DFT results

vacancy-ordered double perovskite Rb2SnCl6 by DFT-PBE => electron effective mass m* 0.51 m_0
TiSiC2 (P3m1) by DFT-PBEsol (remark: doubtful) => electron effective mass m* 0.26 m_0
zinc-blende BP (No. 216), external pressure of 20 GPa by PBE+D3 => electron effective mass m* 0.32 m_0 [observed: BP (zincblende, F-43m) at ambient pressure: electron mass = 0.67 m_e (300 K)]
HfPdSi (F-43m) by DFT (LDA) => electron effective mass m* 0.66 m_0
Cu4I3Cl (P-43m) by r2SCAN+D3(BJ) => electron effective mass m* 0.22 m_0
hexagonal ZnS by DFT-PBEsol => electron effective mass m* 0.17 m_0 [observed: electron mass = 0.28 m_e (experimental value quoted from Madelung's 1992 compilation)]
B1 N1 (No. 216), +1% (111) biaxial strain by WC => electron effective mass m* 0.38 m_0
rock-salt CsF (Fm-3m), -3% biaxial strain in the (001) plane by DFT-PBEsol (remark: doubtful) => electron effective mass m* 0.39 m_0
ordered Na1.75Li0.25Se (No. 215) by DFT-PBEsol => electron effective mass m* 0.23 m_0
Zn2SiO4 (Fd-3m) by DFT-r2SCAN => electron effective mass m* 0.33 m_0
zinc-blende CdTe (No. 216), ε_[001] = +3%, uniaxial by DFT-r2SCAN => electron effective mass m* 0.09 m_0 [observed: unstrained CdTe (F-43m): electron mass = 0.11 m_e (298 K)]
Al1 Ga1 O3 (No. 160), +0.5% (0001) biaxial strain by DFT (LDA) (remark: doubtful: it relaxed to a cell whose proportions differ from the given one's by over 8%) => electron effective mass m* 0.31 m_0
K2S (Fm-3m) by mBJ => electron effective mass m* 0.50 m_0
ScYAl2N4 (R3m) by DFT-PBEsol (remark: doubtful: the gap is so narrow that the bands may be inverted) => electron effective mass m* 0.30 m_0
Li3Sb (Fm-3m), +1.6% uniaxial strain along [110], other dimensions held by GLLB-SC (remark: doubtful) => electron effective mass m* 0.36 m_0
rutile SnO2 (No. 136) by PBEsol+SOC => electron effective mass m* 0.18 m_0 [observed: electron mass = 0.3 m_e (density-of-states)]
cubic BaF2 (No. 225) by RPBE => electron effective mass m* 0.49 m_0
C2 Hf1 Si1 (No. 156) by optB88-vdW => electron effective mass m* 0.37 m_0
K3AuO (Pm-3m), -1.5% biaxial strain in the (001) plane, other dimensions held by PBEsol+D3 (remark: doubtful) => electron effective mass m* 0.29 m_0
Be1 S2 Zn1 (No. 115), ε_[001] = -1.2%, uniaxial by DFT-PBEsol (remark: doubtful) => electron effective mass m* 0.40 m_0
As2 Ba1 Mg2 (No. 164), in the BaMg2Sb2 lattice by mBJ => electron effective mass m* 0.16 m_0
Cl1 La1 O1 (No. 129) by r2SCAN+D4 => electron effective mass m* 0.75 m_0
Al2 Ga1 In1 N4 (No. 111) by vdW-DF-cx => electron effective mass m* 0.20 m_0
K1 La1 S2 (No. 166) by TASK => electron effective mass m* 0.80 m_0